compound	symmetry	case	method	result	experiment
Lu2Ge2O7	Fd-3m	on the lattice of Lu2Zr2O7	DFT-PBEsol	shear modulus (Hill average) 70.66 GPa; Young's modulus (Hill average) 170.2 GPa; elastic constant C11 238.6 GPa; elastic constant C12 24.44 GPa; elastic constant C44 53.18 GPa	-
cubic TiPbSr₂O₆	Fm3̄m	-	SevenNet-l3i5 (machine-learned potential)	shear modulus (Hill average) 63.69 GPa; Young's modulus (Hill average) 166.3 GPa; elastic constant C11 245.0 GPa; elastic constant C12 91.75 GPa; elastic constant C44 56.29 GPa; Poisson's ratio (Hill average) 0.306	-
trigonal Se	P3221	-	DFT-PBEsol	shear modulus (Hill average) 20.06 GPa; Young's modulus (Hill average) 49.01 GPa; elastic constant C11 37.57 GPa; elastic constant C12 10.42 GPa; elastic constant C13 28.60 GPa	shear modulus = 9.2 GPa (trigonal, isotropic value for single-crystal data), Young's modulus = 23.4 GPa (hexagonal, isotropic average from single-crystal elastic constants, ultrasonics), C11 = 19.8 GPa (at room temperature, on a single crystal), C12 = 7.1 GPa (hexagonal, single crystal, 300 K), C13 = 20.2 GPa (single crystal)
SnSiO4	Pc	-	MACE-MPA-0 (machine-learned potential)	shear modulus (Hill average) 28.06 GPa; Young's modulus (Hill average) 67.61 GPa; Poisson's ratio (Hill average) 0.205; longitudinal speed of sound in a polycrystal 4.596 km/s; transverse speed of sound in a polycrystal 2.800 km/s; elastic Debye temperature 363.2 K	-
3C-elemental silver	-	-	PET-OMat-S (machine-learned potential)	shear modulus (Hill average) 21.82 GPa; Young's modulus (Hill average) 60.44 GPa; elastic constant C11 102.3 GPa; elastic constant C12 79.93 GPa; elastic constant C44 34.02 GPa	shear modulus = 30.3 GPa (fcc), Young's modulus = 82.7 GPa (isotropic), C11 = 122 GPa (fcc), C12 = 93.4 GPa (fcc, 298 K), C44 = 43.7 GPa (single crystal, 293 K, isothermal)
trigonal Cd₂SeTe	P3m1	-	r2SCAN+rVV10	shear modulus (Hill average) 13.37 GPa; Young's modulus (Hill average) 36.65 GPa; elastic constant C11 65.97 GPa; elastic constant C12 40.26 GPa; elastic constant C13 33.87 GPa	-
hexagonal PtCuCo	P6₃/mmc	-	MACE-MPA-0 (machine-learned potential)	shear modulus (Hill average) 31.73 GPa; Young's modulus (Hill average) 89.84 GPa; elastic constant C11 248.0 GPa; elastic constant C12 211.4 GPa; elastic constant C13 76.02 GPa; elastic constant C33 375.4 GPa	-
cubic Si (elemental silicon)	Ia3̄	-	PET-OMat-S (machine-learned potential)	shear modulus (Hill average) 50.93 GPa; Young's modulus (Hill average) 126.7 GPa; elastic constant C11 155.1 GPa; elastic constant C12 46.11 GPa; elastic constant C44 48.69 GPa; Poisson's ratio (Hill average) 0.244	Si (Fd-3m): shear modulus = 64.5 GPa, Young's modulus = 162 GPa; Si (phase not stated): Poisson's ratio = 0.22 (single crystal, listed for {111} silicon)
rock-salt cadmium(II) oxide	-	-	DFT-PBEsol	shear modulus (Hill average) 48.18 GPa; Young's modulus (Hill average) 130.2 GPa; elastic constant C44 46.26 GPa	-
orthorhombic Pd₂GeSi	Pmn2₁	-	PET-OMat-S (machine-learned potential)	shear modulus (Hill average) 44.81 GPa; Young's modulus (Hill average) 121.0 GPa	-
PbSrZr2O6	Fm-3m	-	DFT-PBEsol	shear modulus (Hill average) 91.46 GPa; Young's modulus (Hill average) 232.4 GPa; elastic constant C11 335.2 GPa; elastic constant C12 85.49 GPa; elastic constant C44 74.12 GPa	-
tetragonal Sn₆CeLu	P4/mmm	-	SevenNet-0 (machine-learned potential)	shear modulus (Hill average) 7.88 GPa; Young's modulus (Hill average) 22.70 GPa; elastic constant C11 73.28 GPa; elastic constant C12 52.63 GPa; elastic constant C13 61.22 GPa; elastic constant C33 64.52 GPa	-
trigonal AlIrTi	P3m1	-	PET-OMat-S (machine-learned potential)	shear modulus (Hill average) 65.33 GPa; Young's modulus (Hill average) 169.9 GPa; elastic constant C11 248.2 GPa; elastic constant C12 63.13 GPa; elastic constant C13 93.63 GPa; elastic constant C33 291.3 GPa	-
B1 indium(III) nitride	-	constrained to the ScN lattice	DFT (LDA)	shear modulus (Hill average) 157.9 GPa; Young's modulus (Hill average) 410.3 GPa; elastic constant C11 582.4 GPa; elastic constant C12 219.5 GPa; elastic constant C44 143.9 GPa	-
KCu3O2	R-3m	-	MACE-MPA-0 (machine-learned potential)	shear modulus (Hill average) 4.12 GPa; Young's modulus (Hill average) 11.92 GPa; elastic constant C11 57.36 GPa; elastic constant C12 47.10 GPa; elastic constant C13 23.74 GPa; elastic constant C33 44.33 GPa	-
monoclinic ZnCoO₂	Cm	-	rigid-ion Morse (force field)	shear modulus (Hill average) 35.28 GPa; Young's modulus (Hill average) 97.32 GPa; Poisson's ratio (Hill average) 0.379; longitudinal speed of sound in a polycrystal 5.748 km/s; transverse speed of sound in a polycrystal 2.536 km/s; elastic Debye temperature 374.0 K	-